Simulation summary

DFT-PBE gives AlGaN2 in P3m1 (under biaxial strain of +2% in the (0001) plane) a lowest optical phonon frequency at Γ (imaginary shown as negative) of 118.1 cm-1, a ⟨ε_∞⟩ of 5.311, an orientationally averaged refractive index in the long-wavelength limit of 2.304 and an optical anisotropy Δn (n_e − n_o) of 0.013. Experiment gives Al0.5Ga0.5N (alloy, P63mc) an electronic permittivity of 4.4 (film, in the basal plane, infrared ellipsometry).
SCAN predicts that bismuth monoiodide in Fm-3m (remark: doubtful: it includes the strain energy of another functional's geometry) has an enthalpy of formation of 0.2 eV atom⁻¹. When BiI (C2/m) is measured, the formation enthalpy is -13.33 kcal/mol (298 K).